Calculated properties

1. Cu4Rh2NiAl7 (C2/m): HSE06 heat of formation -0.63 eV atom⁻¹
2. PbCO3 (Pmmn): revTPSS conduction-band effective mass 1.44 m_e
3. IrNi5CuAg (Immm): r²SCAN N(E) within ~0.2 eV of EF 0.973 states/eV per atom, spin polarization near EF -56.47 %, max. atomic spin moment ms 0.716 Bohr magnetons
4. AuSnSb (P4_222): PBEsol heat of formation -0.06 eV atom⁻¹
5. LiSr2AuO4 (P4/mmm): PBEsol elastic constant C33 163.7 GPa, elastic constant C44 38.20 GPa, νH 0.279, longitudinal wave speed cL in a polycrystal 4.936 km/s, aggregate shear-wave velocity VS 2.733 km/s, Debye temperature (elastic) 379.2 K
6. LaZn2GeC (Cmcm), +1.6% biaxial strain in the (001) plane: r²SCAN reflectance R at λ = 589 nm 44.87 %, refractive index at a wavelength of 589 nm 3.143, imaginary refractive index (589 nm) 2.375, refractive index at a wavelength of 193 nm 1.228, imaginary refractive index (193 nm) 2.041
7. ScCu4Cd (F-43m): PBEsol wavenumber of the lowest-lying optical phonon at the Brillouin zone centre (negative if imaginary) 112.0 cm-1
8. Sc5FePd4 (P4/mmm): r²SCAN N(E) within ~0.2 eV of EF 0.478 states/eV per atom
9. Mn2HgS2Te (I-4m2): PET-OMat-S (machine-learned potential) (remark: not the ground state; without LO-TO splitting) highest-frequency Γ mode without LO–TO splitting 262 cm-1
10. Ni3Fe2VO8 (R-3m): r²SCAN magnetic moment per atom 0.21 Bohr magnetons per atom
11. In2IBr (C2/m): vdW-DF-C09 theoretical VBM–CBM gap 0.00 eV
12. MoPt2Se5Te (Cm), +1.5% uniaxial strain along [010]: PBE0 theoretical VBM–CBM gap 1.00 eV
13. Cd2Hg2Zn4SeS7 (Pm), +1.5% shear strain between [010] and [001]: r²SCAN conduction-band effective mass 0.13 m_e
14. Hf3CuCo2 (P-3m1): PET-OMat-S (machine-learned potential) wavenumber of the lowest-lying optical phonon at the Brillouin zone centre (negative if imaginary) 53.13 cm-1
15. Ti4NbCo5 (P4/mmm): r²SCAN (remark: doubtful) N(E) within ~0.2 eV of EF 0.684 states/eV per atom, spin polarization near EF 39.34 %, max. atomic spin moment ms 1.404 Bohr magnetons
16. TiPt8 (I4/mmm), -0.5% uniaxial strain along [001]: EAM (force field) E_strained − E_unstrained 0.127 meV per atom, tension-positive uniaxial stress -0.561 GPa
17. Ta2Co3Cu (R-3m): r²SCAN (remark: doubtful: a missing or small moment may come from starting with too little spin, or none) heat of formation 0.00 eV atom⁻¹
18. alpha-krypton(II) fluoride: rVV10 energy per atom referenced to the P42/mnm structure -10.21 meV per atom
19. VTa2Se4 (C2/m): PET-OMat-S (machine-learned potential) bulk modulus 80 GPa
20. Cs2HgPo2 (C2/m): PBEsol cell parameter a 16.88 Å, lattice parameter b 5.842 Å, unit cell dimension c 5.287 Å, mass per unit volume 5.729 g/cm3, mean nearest-neighbour (NN) spacing 3.207 Å, β angle of the conventional unit cell 100.5 deg
21. PbSrPBr (R3m): PBEsol average volume per atom 30.2 Å³/atom
22. GaAlPAs (Pmm2), -3% biaxial strain in the (001) plane: PBEsol wavenumber of the lowest-lying optical phonon at the Brillouin zone centre (negative if imaginary) 86.19 cm-1, one-third of the trace of the high-frequency dielectric tensor 10.28, n∞ (orientational average) 3.206
23. Cs2CdSbH (P2_1/m): r²SCAN average volume per atom 39.0 Å³/atom
24. Ag3POSe3 (Cm): r²SCAN average volume per atom 22.8 Å³/atom
25. PbSi4O9 (C2): HSE06 theoretical min. direct gap 4.965 eV, VRH shear modulus G 80.21 GPa, VRH Young's modulus 203.3 GPa, νH 0.267, longitudinal wave speed cL in a polycrystal 7.148 km/s, aggregate shear-wave velocity VS 4.030 km/s
26. PbCd2Se2Te (P3m1): HSE06 theoretical VBM–CBM gap 0.33 eV
27. Ir3Ag4Cu (P2/m): PBEsol heat of formation 0.43 eV atom⁻¹
28. gallium monosulfide (GaS) (Fm-3m): MS-B86bl average volume per atom 18.1 Å³/atom [observed: GaS (P63/mmc): volume = 21.57 Å³/atom (diffraction)]
29. AsSb3S3Te3 (Pm): evGW0@r²SCAN theoretical VBM–CBM gap 0.38 eV
30. SrAg6F8 (R-3): LAK theoretical VBM–CBM gap 1.25 eV
31. NiCu6Al7 (P2/m): HSE06 heat of formation -0.26 eV atom⁻¹
32. GaAl7P2As6 (Pm), +2% biaxial strain in the (100) plane, other dimensions held: PET-MAD-S 1.6+D3(BJ) (machine-learned potential) E_strained − E_unstrained 9.071 meV per atom, average in-plane stress (σxx + σyy)/2 (tensile > 0) 3.168 GPa